{"compound": "14H-silicon carbide", "space_group": "P3m1", "method": "PET-OMAD-S (machine-learned potential)", "heat of formation [eV per atom]": -0.27, "experiment": "SiC (phase not stated): formation enthalpy = -65.3 kJ/mol (298 K)"}
{"compound": "trigonal scandium gallium arsenide ScGaAs2", "space_group": "P3m1", "system": "pressurized to 4 GPa", "method": "DFT (PBE)", "lattice parameter a [Å]": 4.086, "unit cell dimension c [Å]": 6.900, "crystallographic density Dx [g/cm3]": 4.402, "mean distance to the closest neighbouring atom [Å]": 2.492}
{"compound": "orthorhombic indium gold selenide InAuSe", "space_group": "Cmme", "method": "BLYP", "remark": "doubtful: it includes the strain energy of another functional's geometry", "heat of formation [eV per atom]": -0.21}
{"compound": "tetragonal Ga2 N1 P1", "space_group": "P-4m2", "system": "pressurized to 2 GPa", "method": "DFT (PBE)", "lowest Γ-point phonon frequency excluding acoustic modes (imaginary reported as negative) [1/cm]": 126.3}
{"compound": "wurtzite indium arsenide", "space_group": "P6_3mc", "method": "revTPSS", "cell volume per atom [Å³/atom]": 28.6, "experiment": "InAs (F-43m): volume = 27.79 Å³/atom (diffraction)"}
{"compound": "orthorhombic tungsten molybdenum oxide WMoO6", "space_group": "Cmm2", "method": "DFT (PBEsol)", "remark": "doubtful: it includes the strain energy of another functional's geometry", "heat of formation [eV per atom]": -2.10}
{"compound": "HfTi2V3N6", "space_group": "C2/m", "system": "+1% uniaxial strain along [001]", "method": "GFN1-xTB (tight binding)", "remark": "doubtful: it relaxed to a cell whose proportions differ from the given one's by over 8%", "strain energy [meV/atom]": 0.795, "uniaxial stress (tension positive) [GPa]": 2.482}
{"compound": "VS2", "space_group": "P42/mnm", "method": "DFT (PBEsol)", "DOS within ~0.2 eV of EF [states/eV per atom]": 0.761}
{"compound": "PrCrTeO6", "space_group": "P-31c", "method": "PBE+U", "cell volume per atom [Å³/atom]": 13.6}
{"compound": "tetragonal tungsten vanadium nitride W4VN5", "space_group": "I4/m", "method": "DFT (PBEsol)", "total magnetic moment per atom [Bohr magnetons per atom]": 0.21}
{"compound": "cubic C1 Li1 Ni3", "space_group": "Pm-3m", "method": "DFT-LDA", "cell volume per atom [Å³/atom]": 9.9}
{"compound": "FeNi4", "space_group": "C2/m", "system": "-0.8% uniaxial strain along [100]", "method": "EAM (force field)", "strain energy [meV/atom]": 0.614, "uniaxial stress (tension positive) [GPa]": -2.399}
{"compound": "tetragonal lanthanum manganese ruthenium silicide LaMnRuSi2", "space_group": "I-4m2", "system": "ε_[100] = +3%, uniaxial", "method": "DFT (PBEsol)", "total magnetic moment per atom [Bohr magnetons per atom]": 0.49}
{"compound": "AuO2", "space_group": "Fd-3m", "method": "r2SCAN meta-GGA", "lattice parameter a [Å]": 9.205, "crystallographic density Dx [g/cm3]": 7.799, "mean distance to the closest neighbouring atom [Å]": 2.101, "d_min(Au–any atom) [Å]": 2.101}
{"compound": "monoclinic palladium nickel germanide PdNiGe2", "space_group": "P2_1/c", "system": "+3% biaxial strain in (001), no Poisson relaxation", "method": "DFT (PBEsol)", "DOS within ~0.4 eV of EF [states/eV per atom]": 0.376}
{"compound": "tetragonal diplatinum silicide", "space_group": "I4/mmm", "system": "ε_[001] = +0.5%, uniaxial", "method": "CHGNet 0.3.0 (machine-learned potential)", "lowest Γ-point phonon frequency excluding acoustic modes (imaginary reported as negative) [1/cm]": 70.69}
{"compound": "cubic cesium silver aluminum hydride Cs2AgAlH6", "space_group": "Fm-3m", "method": "DFT (PBEsol)", "heat of formation [eV per atom]": -0.11}
{"compound": "trigonal potassium thallium bromide KTlBr2", "space_group": "P-3m1", "method": "DFT (PBEsol)", "cell volume per atom [Å³/atom]": 35.1}
{"compound": "monoclinic Ge7 Si1", "space_group": "C2/m", "system": "(001) in-plane biaxial strain of +1%", "method": "GFN1-xTB (tight binding)", "strain energy [meV/atom]": 1.968, "average in-plane normal stress (+ tensile, − compressive) [GPa]": 1.247}
{"compound": "monoclinic magnesium zinc oxide MgZn2O3", "space_group": "Cm", "system": "(001) in-plane biaxial strain of -1%", "method": "DFT (PBE)", "calculated smallest direct gap [eV]": 1.386, "experiment": "MgZn2O3 (alloy, P63mc): band gap = 3.99 eV (film, optical transmission)"}
{"compound": "tin zinc oxide Sn2ZnO3", "system": "nanosheet, under an in-plane biaxial strain of +4%", "method": "HSE03", "electron affinity (EA) [eV]": 2.61}
{"compound": "L10 TiGa", "method": "SevenNet-0 (machine-learned potential)", "cell volume per atom [Å³/atom]": 15.7}
{"compound": "WSeTe", "system": "sheet", "method": "DFT (PBE)", "remark": "doubtful", "VBM depth below vacuum [eV]": 5.27}
{"compound": "monoclinic iron cobalt nickel boride FeCo2NiB4", "space_group": "Pm", "system": "(100) in-plane biaxial strain of -1.5%", "method": "revPBE", "calculated band gap [eV]": 0.00}